Simulation summary

crystal  space group  system  measured  theory  volume [Å³/atom]
nickel zinc germanide Ni₂ZnGe  No. 225  -  -  r2SCAN  11.8
ordered In₀.₂₅Al₀.₇₅N  No. 6  -  -  PBE  11.9
ZrGeSi₂O₈  No. 12  under an applied pressure of 6 GPa  -  rigid-ion Morse (force field)  9.5
ordered ZnS₀.₅Se₀.₅  No. 156  ε_biax = +2.4% in the (0001) plane  -  LDA  20.9
W-Mo compound W₂Mo  No. 164  ε_biax = +1.5% in the (0001) plane  -  PBEsol  15.9
Ir-Ni-Cu-Al compound IrNi₃Cu₂Al₄  No. 156  -  -  AM05  13.5
lead fluoride PbF₄  No. 139  under an applied pressure of 8 GPa  PbF4 (I4/mmm) at ambient pressure: volume 14.48 Å³/atom (diffraction)  PBE+D3(BJ)  12.9
wurtzite BP  -  -  BP (F-43m): volume 11.68 Å³/atom (diffraction)  GFN1-xTB (tight binding)  12.0
diamond-cubic Ge  No. 227  -  volume 22.64 Å³/atom (298 K, diffraction)  PBE+D3(BJ)  23.4
magnesium zirconium nitride Mg₄ZrN₄  No. 215  ε_biax = +1% in the (001) plane  -  PET-OMAD-S (machine-learned potential)  13.3
TlAuNAs  No. 160  under an applied pressure of 3 GPa  -  PBE  20.6
nickel bismuth tin oxide NiBi₂SnO₆  No. 146  -  -  PBEsol  13.0
GeSiO4  Cmmm  -  -  PBEsol  8.6
lead nickel zinc oxide Pb₂NiZn₇O₁₀  No. 156  -  -  PBE+U  13.9
K2PtCl6-type Rb₂TiCl₆  -  -  volume 27.13 Å³/atom (diffraction)  PET-MAD-S 1.6 (machine-learned potential)  27.9
ordered Ge₀.₇₅Sn₀.₂₅  No. 115  ε_biax = -2% in the (100) plane  -  LDA  24.7